{"compound": "Ti5NbN6", "space_group": "P-3m1", "system": "+0.75% uniaxial strain along [1-100]", "method": "rev-vdW-DF2", "mean density of states in a window of roughly ±0.4 eV centred on E_F [states/eV per atom]": 0.446}
{"compound": "In2Ga2P3As", "space_group": "R3m", "system": "+3% biaxial strain in the (0001) plane, other dimensions held", "method": "DFT (PBEsol)", "calculated band gap [eV]": 0.00}
{"compound": "β-tin Si", "space_group": "I41/amd", "method": "DFT (PBEsol)", "average volume per atom [A^3/atom]": 15.0, "measured": "Si (Fd-3m): volume = 20.02 Å³/atom (diffraction)"}
{"compound": "PdNiSn2", "space_group": "Pmn21", "method": "DFT (PBEsol)", "average volume per atom [A^3/atom]": 17.7}
{"compound": "MgGeN2", "space_group": "P3m1", "method": "DFT (PBE)", "lowest optical phonon frequency at Γ (imaginary shown as negative) [cm^-1]": 157.4}
{"compound": "zinc-blende VN", "method": "DFT-LDA", "remark": "doubtful", "formation energy per atom [eV per atom]": -1.18, "measured": "VN (Fm-3m): formation enthalpy = -217.2 kJ/mol (298 K)"}
{"compound": "AuCuHgI4", "space_group": "P222", "method": "MACE-MPA-0 (machine-learned potential)", "remark": "without LO-TO splitting", "highest optical phonon frequency at Γ [cm^-1]": 119}
{"compound": "WMoS4", "space_group": "P-3m1", "method": "HSE06@PBE", "calculated band gap [eV]": 1.39, "measured": "WMoS4 (alloy, P63/mmc): band gap = 1.4 eV (photoluminescence at ambient conditions)"}
{"compound": "La2Si3O9", "space_group": "P63/m", "method": "PBE+D3(BJ)", "theoretical density [g cm⁻³]": 4.134, "mean nearest-neighbor separation [angstrom]": 1.738, "unit-cell edge length a [angstrom]": 6.788, "c [angstrom]": 10.19, "mean bond length between the La site and its 3 nearest neighbours [angstrom]": 2.381}
{"compound": "ordered Sn0.5Ge0.5O2", "space_group": "Cmmm", "system": "+3% biaxial strain in the (010) plane, other dimensions held", "method": "DFT (PBE)", "lowest optical phonon frequency at Γ (imaginary shown as negative) [cm^-1]": 137.1}
{"compound": "PtNiCu2Al4", "space_group": "Pmmm", "method": "DFT (PBEsol)", "remark": "without LO-TO splitting", "highest optical phonon frequency at Γ [cm^-1]": 388}
{"compound": "alpha-SnO", "method": "DFT-LDA", "bulk modulus B [GPa]": 48, "measured": "bulk modulus = 35 GPa (powder, energy-dispersive X-ray diffraction under pressure)"}